First-principles data

* In3GaAlSb5 in R3m: GGA-PBEsol mean atomic volume 32.3 A^3/atom
* LuRuIn5 in P4/mmm, no. 123: MS1 mean atomic volume 22.2 A^3/atom
* Gd3ZrO in P-4m2, -4.5% uniaxial strain along [001]: HSE06 hybrid DFT mean atomic volume 23.7 A^3/atom
* ordered chalcopyrite zinc tin phosphide, ε_biax = +1.6% in the (100) plane: r2SCAN meta-GGA mean atomic volume 23.0 A^3/atom
* chalcopyrite copper indium telluride, ε_biax = -1% in the (110) plane: GGA-PBEsol mean atomic volume 29.2 A^3/atom [measured: unstrained CuInTe2 (I-42d): volume 29.33 Å³/atom (diffraction)]
* SnS2 in Fd-3m, -2.4% uniaxial strain along [001]: GGA-PBEsol mean atomic volume 23.0 A^3/atom
* Zn8SeTe7 in P3m1, -2% biaxial strain in the (10-10) plane: PET-OMAD-S (machine-learned potential) mean atomic volume 26.7 A^3/atom
* HfGeSe4 in I4_1/a, no. 88: SevenNet-0 (machine-learned potential) mean atomic volume 23.2 A^3/atom